DFT results

[DFT (r2SCAN)] MoCoGe [Pnma]: bulk modulus = 225 GPa
[DFT (r2SCAN)] Sc5Rh2 [C2/c]: bulk modulus = 83 GPa
[DFT (r2SCAN)] ordered Mg0.125Zn0.875Se [F-43m], neutral Zn vacancy: change of the net moment by a vacancy = 1.41 μB
[DFT (r2SCAN)] WFe3Ni12 [P4/mmm]: formation energy = -0.08 eV per atom
[DFT (r2SCAN)] K2NiF4-type Ba2ZrO4 (remark: no self-trapped carrier was found): electron self-trapping energy = 0.00 eV, self-trapping energy of an electron on a metal or metalloid = 0.00 eV
[DFT (r2SCAN)] ScRuSi [Pnma]: net magnetic moment = 0.00 μB per atom
[DFT (r2SCAN)] ZrRh3Ge2 [P6_3/mmc], (11-20) slab: work function = 4.67 eV
[r2SCAN+rVV10] ordered In1.75Ga0.25Se5 [Cm], (010) slab: surface energy = 0.54 J/m²
[DFT (r2SCAN)] HfZrN [Pmn2_1], (112) slab: surface energy = 2.32 J/m²
[DFT (r2SCAN)] Ru2VSi [Fm-3m]: shear modulus = 149 GPa, Young's modulus = 379 GPa
[DFT (r2SCAN)] Gd2Si2O7 [P2_1/c], H interstitial defect (remark: may include the filling of a band): binding energy of one added H atom = -2.21 eV
[r2SCAN+rVV10] Ca4Al2Si2O11 [C2]: net magnetic moment = 0.00 μB per atom
[a hybrid's calculation of manganese's light (HSE06 ΔSCF on r2SCAN+U's structure, scaled to measurement)] MgZr2O5 [Cmcm]: energy of Mn²⁺'s emission = 1.868 eV
[DFT (r2SCAN)] Ba4VN4 [P-1], (110) slab (remark: perhaps lowered by a distortion): surface energy = 0.42 J/m²
[r2SCAN+rVV10] ZrO2 [P42/nmc]: shear modulus = 78.6 GPa, Young's modulus = 208 GPa [experimental value: Young's modulus = 214 GPa (tetragonal, ceramic, unirradiated, near-surface layer, nanoindentation); ZrO2 (phase not stated): shear modulus = 95 GPa (ceramic, 298 K, dense, CaO-stabilised)]
[DFT (PBEsol)] ZrSi2 [Cmcm], (130) surface: surface energy = 1.77 J/m²
[RPBE] Sr8Ga7 [P2_13], (100) slab: adsorption energy of N by RPBE = -0.74 eV
[r2SCAN+rVV10] Zr2NiAl3 [R-3m]: formation energy = -0.63 eV per atom
[r2SCAN+rVV10] Cs3GeTe3 [C2/c], (100) slab: surface energy = 0.28 J/m²
[r2SCAN+rVV10, from the elastic constants] Sc3Sb2Se [Immm]: longitudinal sound speed of a polycrystal = 5.11 km/s, shear sound speed of a polycrystal = 2.98 km/s, Debye temperature from the elastic constants = 337 K
[PBEsol ΔSCF, scaled to measurement] La2MgSnO6 [R-3]: estimated energy of Ce³⁺'s lowest 4f-5d absorption = 4.22 eV
[r2SCAN+rVV10] ZnHfF6 [R-3]: computed band gap = 6.86 eV
[r2SCAN+U] Zn16NbW7O32 [C2]: formation energy = -1.75 eV per atom
[r2SCAN+D4] AlGeSe3 [R-3]: volume = 23.3 Å³ per atom
[r2SCAN+rVV10] Ag2CdIn2Sn [R3m]: bulk modulus = 63 GPa
[DFT (r2SCAN)] In31TiO32 [I4mm]: shear modulus = 26 GPa, Young's modulus = 70 GPa
[r2SCAN+rVV10] AgHg2AlTe4 [I-42m]: density = 6.70 g/cm³, energy above competing phases = 2 meV/atom, cohesive energy = 2.58 eV/atom
[PET-MAD, on structures that it relaxed and DFT didn't] MoAlSi [P3212], (11-21) surface (remark: on (11−21), O next to Al, H to Mo and Si): energy of H2O's fragments side by side by a learned potential, which relaxed the structures = -1.39 eV
[DFT (r2SCAN)] Rb2CuTaS4 [Fddd]: volume = 28.6 Å³ per atom [experimental value: volume = 28.19 Å³/atom (diffraction)]
[DFT (r2SCAN)] Bi16Sc15ZrS48 [R3]: largest atomic moment = 0.29 μB, magnetisation = 0.00 T, lead of parallel spins over the best other order = -6 meV per magnetic atom
[r2SCAN+rVV10] Bi3SbTe6 [P2_1/m]: volume = 35.7 Å³ per atom
[DFT (r2SCAN)] La2SnO5 [Pnma], neutral O vacancy: change of the net moment by a vacancy = 0.00 μB